{"compound": "calcium hexafluoroplumbate", "space_group": "R-3, No. 148", "method": "SevenNet-0 (machine-learned potential)", "remark": "doubtful: it relaxed to a cell whose proportions differ from the given one's by over 8%", "lowest zone-center optical phonon frequency (negative if imaginary) [cm^-1]": 64.85}
{"compound": "LaNiCuSi2", "space_group": "I-4m2, No. 119", "system": "at the lattice parameters of ZrNiCuSi2", "method": "HSE06", "density of states within about 0.2 eV of the Fermi energy [states/eV per atom]": 0.392}
{"compound": "Mg2ZnO3", "space_group": "P21/m", "method": "PBEsol", "a-axis length [Å]": 5.174, "length of lattice vector b [Å]": 2.996, "lattice constant c [Å]": 7.329, "ρ_calc [g/cm3]": 4.735, "avg. NN distance r_NN [Å]": 2.104, "β (conventional cell) [°]": 90.07}
{"compound": "VTiSiC3", "space_group": "P3m1, No. 156", "system": "at 6 GPa", "method": "BEEF-vdW", "calculated bandgap [eV]": 0.00}
{"compound": "Tl3Ga3SeS2Te3", "space_group": "P1, No. 1", "system": "at 1 GPa", "method": "HSE06+D3(BJ)", "calculated minimum vertical band gap [eV]": 0.880}
{"compound": "NaHg2GaS4", "space_group": "I-42m, No. 121", "method": "r²SCAN", "hole conductivity effective mass (directional harmonic mean) [m_e]": 0.401}
{"compound": "Zr2RuRh", "space_group": "Fm-3m, No. 225", "method": "PET-OMat-S (machine-learned potential)", "bulk elastic modulus [GPa]": 169}
{"compound": "ScZr3N4", "space_group": "Cmmm, No. 65", "method": "PET-OMat-S (machine-learned potential)", "mean atomic volume [Å³ per atom]": 12.0}
{"compound": "PbHg3S2Te2", "space_group": "Amm2, No. 38", "method": "PET-OMAD-S (machine-learned potential)", "formation energy from the elements [eV/atom]": -0.18}
{"compound": "FePt2In", "space_group": "P4/mmm, No. 123", "method": "optB88-vdW", "remark": "not the ground state", "magnetic moment [μB/atom]": 0.82}
{"compound": "Ag2CuAl", "space_group": "Imm2, No. 44", "method": "LDA", "remark": "doubtful: it includes the strain energy of another functional's geometry", "formation energy from the elements [eV/atom]": -0.07}
{"compound": "Rb2Zn2OSeS", "space_group": "Cm, No. 8", "method": "LDA", "remark": "doubtful: it includes the strain energy of another functional's geometry", "excess enthalpy over a mechanical mixture of C2/m Rb2Zn2OS2 and C2/m Rb2Zn2OSe2 [meV per atom]": 4.739}
{"compound": "MgZrCo", "space_group": "Cmcm, No. 63", "system": "at 9 GPa", "method": "PBEsol", "mean atomic volume [Å³ per atom]": 16.4}
{"compound": "TaNbCo6Al4", "space_group": "I4/mmm, No. 139", "system": "(001) biaxial strain, ε = -0.75%", "method": "HSEsol", "calculated bandgap [eV]": 0.00}
{"compound": "ZrTiZn", "space_group": "P4/nmm, No. 129", "method": "MACE-MPA-0 (machine-learned potential)", "bulk elastic modulus [GPa]": 92}
{"compound": "Ti2ZnN MAX phase", "method": "HSE12s", "density of states within about 0.2 eV of the Fermi energy [states/eV per atom]": 0.354}
{"compound": "Cu2ZnGeTe4", "space_group": "I-42m", "system": "-0.75% uniaxial strain along [100]", "method": "HSE06", "mean atomic volume [Å³ per atom]": 27.4}
{"compound": "YCuSe2", "space_group": "R-3m, No. 166", "method": "PBEsol", "mean atomic volume [Å³ per atom]": 28.2}
{"compound": "SrPt5", "space_group": "P6/mmm, No. 191", "system": "(10-10) biaxial strain, ε = -1.2%", "method": "r²SCAN", "mean atomic volume [Å³ per atom]": 18.5, "observed": "unstrained SrPt5 (P6/mmm): volume 18.35 Å³/atom (diffraction)"}
{"compound": "SrCa3Ge4", "space_group": "Cm", "method": "OFR2", "density of states within about 0.2 eV of the Fermi energy [states/eV per atom]": 0.386}
{"compound": "BaCaPdO4", "space_group": "P2/m", "method": "vdW-DF3-opt1", "transverse acoustic velocity v_T in polycrystalline form [km s⁻¹]": 2.972, "θ_D from elastic constants [K]": 387.8}
{"compound": "zinc silicon phosphide", "space_group": "Pna2_1, No. 33", "method": "HISS", "calculated minimum vertical band gap [eV]": 2.546, "observed": "ZnSiP2 (chalcopyrite, I-42d): smallest direct gap 2.98 eV (A transition, pseudodirect material)"}
{"compound": "ilmenite-type zinc metasilicate", "space_group": "R-3, No. 148", "system": "at 5 GPa", "method": "HSE06", "calculated minimum vertical band gap [eV]": 6.453}
{"compound": "potassium dichloroiodate", "space_group": "R-3m, No. 166", "system": "at the lattice parameters of RbICl2", "method": "HSE03", "calculated bandgap [eV]": 3.07}